Benchmark for CsCl-type CsBr (Pm-3m)

### Lattice constant a
| source | value | notes |
|---|---|---|
| PBE0 | 4.351 Å | calculated |
| vdW-DF3-opt2 | 4.248 Å | calculated |
| DFT (PBE) | 4.392 Å | calculated |
| HSE06+D3 | 4.233 Å | calculated |
| r2SCAN+rVV10 | 4.261 Å | calculated |
| DFT (PBEsol) | 4.247 Å | calculated |
| MS2 | 4.321 Å | calculated |
| PBE+D3 | 4.304 Å | calculated |
| DFT-LDA | 4.14 Å | calculated |
| revPBE+D3 | 4.364 Å | calculated |
| r2SCAN meta-GGA | 4.325 Å | calculated |
| rVV10 | 4.278 Å | calculated |
| r2SCAN0 | 4.31 Å | calculated |
| HSE06 hybrid DFT | 4.357 Å | calculated |
| expt. | 4.29 Å | cubic CsCl type, quoted experimental value |
| expt. | 4.286 Å | CsCl type, 298 K |

### LO phonon
| source | value | notes |
|---|---|---|
| revPBE | 90.9 cm⁻¹ | calculated |
| r2SCAN+D4 | 111 cm⁻¹ | calculated |
| PBE+D3 | 108 cm⁻¹ | calculated |
| revPBE+D3 | 105 cm⁻¹ | calculated |
| RPBE | 89.5 cm⁻¹ | calculated |
| DFT (PBE) | 99.6 cm⁻¹ | calculated |
| r2SCAN0 | 111 cm⁻¹ | calculated |
| PBE0 | 104 cm⁻¹ | calculated |
| DFT-LDA | 118 cm⁻¹ | calculated |
| r2SCAN meta-GGA | 109 cm⁻¹ | calculated |
| HSE06 hybrid DFT | 104 cm⁻¹ | calculated |
| r2SCAN+D3 | 113 cm⁻¹ | calculated |
| DFT (PBEsol) | 109 cm⁻¹ | calculated |
| HSE06+D3 | 116 cm⁻¹ | calculated |
| expt. | 114 cm⁻¹ | - |
| expt. | 112 cm⁻¹ | infrared reflectivity oscillator fit |

### Thermal expansion at 300 K
| source | value | notes |
|---|---|---|
| PET-OMAD-S (machine-learned potential) | 52.04 10⁻⁶/K | calculated |
| r2SCAN meta-GGA | 44.96 10⁻⁶/K | calculated |
| DFT-LDA | 37.13 10⁻⁶/K | calculated |
| DFT (PBEsol) | 49.94 10⁻⁶/K | calculated |
| expt. | 47 10⁻⁶/K | 300 K |
| expt. | 47.9 10⁻⁶/K | 293 to 323 K |
| expt. | 48 10⁻⁶/K | cubic, single crystal |
| expt. | 46.6 10⁻⁶/K | 300 K |

### Young's modulus
| source | value | notes |
|---|---|---|
| DFT (PBE) | 16.82 GPa | calculated |
| revPBE+D3 | 18.8 GPa | calculated |
| DFT (PBEsol) | 23.78 GPa | calculated |
| vdW-DF-cx | 25.9 GPa | calculated |
| DFT-LDA | 30.72 GPa | calculated |
| r2SCAN0 | 23.7 GPa | calculated |
| BEEF-vdW | 15.6 GPa | calculated |
| HSE06 hybrid DFT | 18.8 GPa | calculated |
| r2SCAN meta-GGA | 23.55 GPa | calculated |
| AM05 | 17.4 GPa | calculated |
| optB86b-vdW | 26.4 GPa | calculated |
| PET-OMAD-S (machine-learned potential) | 22.76 GPa | calculated |
| revTPSS | 20.8 GPa | calculated |
| PBE+D3 | 21.9 GPa | calculated |
| expt. | 22 GPa | - |
| expt. | 22.3 GPa | polycrystal, 300 K, Hill average computed from single-crystal elastic constants |
| expt. | 23 GPa | cubic, 293 K, polycrystalline average calculated from single-crystal elastic data |
| expt. | 22.7 GPa | polycrystal, 260 K, Hill average computed from single-crystal elastic constants |

### Lattice thermal conductivity at 300 K
| source | value | notes |
|---|---|---|
| r2SCAN+rVV10 | 1.2 W/(m K) | calculated |
| expt. | 0.81 W/(m K) | thermal conductivity, 323 K |
| expt. | 0.94 W/(m K) | thermal conductivity, cubic, 273 K |
| expt. | 1 W/(m K) | thermal conductivity, 250 K |
| expt. | 0.962 W/(m K) | thermal conductivity, 298 K |

### Melting point
| source | value | notes |
|---|---|---|
| r2SCAN meta-GGA | 734 K | calculated |
| expt. | 636 °C, or 909 K | simple cubic |
| expt. | 909.15 K | - |
| expt. | 627 °C, or 900 K | - |